First-principles data

We ran PBEsol on the Ni-Fe compound Ni₃Fe (R3̄m) (-1% uniaxial strain parallel to [112̄0]) and found that its volume per atom is 10.5 Å3/atom. In the lab, unstrained Ni3Fe (Pm-3m) shows a volume of 11.14 Å³/atom (diffraction).

We ran rigid-ion Morse (force field) on zirconium titanate (Cmmm) (+1.5% uniaxial strain parallel to [010]) and found that its volume per atom is 11.7 Å3/atom.

When B20 cobalt monosilicide is calculated with LDA, the volume per atom is 10.3 Å3/atom.

When B2 Ba1 Mn2 O7 (P1) is calculated with PBE+U, the volume per atom is 16.1 Å3/atom.

When indium zinc sulfide (Aem2) is calculated with PET-OMat-S (machine-learned potential), the volume per atom is 25.0 Å3/atom. As measured, ZnIn2S4 (R3m) has a volume of 22.90 Å³/atom (diffraction).

When BiInGa2O6 (P-3m1) is calculated with SevenNet-0+D3(BJ) (machine-learned potential), the volume per atom is 12.6 Å3/atom.

We ran PBE on C2 Si1 Ti1 (P3m1) and found that its volume per atom is 11.8 Å3/atom.

When Al2 As1 P1 (P3m1) is calculated with RPBE, the volume per atom is 22.6 Å3/atom.

When Pt4Ge3Si3 (Pm) is calculated with SevenNet-0 (machine-learned potential), the volume per atom is 17.3 Å3/atom.

When the iridium vanadium oxide IrV₃O₆ (R3m) (+3% biaxial strain parallel to (0001)) is calculated with PET-OMAD-S (machine-learned potential), the volume per atom is 19.6 Å3/atom.

We ran PBE on the tin zinc selenide Sn₂ZnSe₃ (P3̄m1) and found that its volume per atom is 24.8 Å3/atom.

We ran PBEsol on Cd4 S3 Se1 (R3̄m) and found that its volume per atom is 20.4 Å3/atom.

When the Li-Pd-Zn compound LiPdZn₂ (Fm3̄m) (pressurized to 5 GPa) is calculated with SCAN, the volume per atom is 12.9 Å3/atom.

When the tungsten molybdenum telluride WMo₃Te₈ (Imm2) (-1.5% uniaxial strain parallel to [100]) is calculated with rev-vdW-DF2, the volume per atom is 25.1 Å3/atom.

We ran MACE-MPA-0 (machine-learned potential) on the Ti-Mo-Ru-Co compound Ti₃MoRuCo (P4mm) (-1% biaxial strain parallel to (001)) and found that its volume per atom is 14.4 Å3/atom.

We ran WC on cubic lead hafnate (Pm3̄m) and found that its volume per atom is 14.0 Å3/atom. When PbHfO3 (Pbam) is measured, the volume is 14.12 Å³/atom (diffraction).

We ran PBE+D3(BJ) on Al1 B6 N7 (Fmm2) (pressurized to 4 GPa) and found that its volume per atom is 8.7 Å3/atom.

We ran PBEsol on lead metastannate (P4mm) and found that its volume per atom is 13.7 Å3/atom. Measurements on PbSnO3 (Fd-3m) find a volume of 15.39 Å³/atom (diffraction).

When SnGeSTe (R3m) is calculated with PBEsol, the volume per atom is 25.1 Å3/atom.

When the magnesium zinc oxide MgZnO₂ (Ama2) is calculated with MACE-MPA-0 (machine-learned potential), the volume per atom is 12.8 Å3/atom.

We ran PBE on the Ag-Cu-Sn compound Ag₂CuSn (P3m1) and found that its volume per atom is 18.7 Å3/atom.

We ran CHGNet 0.3.0 (machine-learned potential) on Al3As2PO12 (C2) and found that its volume per atom is 14.7 Å3/atom.

When the Li-Pt-Ga compound Li₂PtGa (F4̄3m) is calculated with MS2, the volume per atom is 13.5 Å3/atom. Experiment gives it a volume of 13.97 Å³/atom (diffraction).

We ran SevenNet-l3i5 (machine-learned potential) on Cd1 Ga2 Ge1 N4 (I4̄) (-0.75% biaxial strain parallel to (001)) and found that its volume per atom is 12.6 Å3/atom.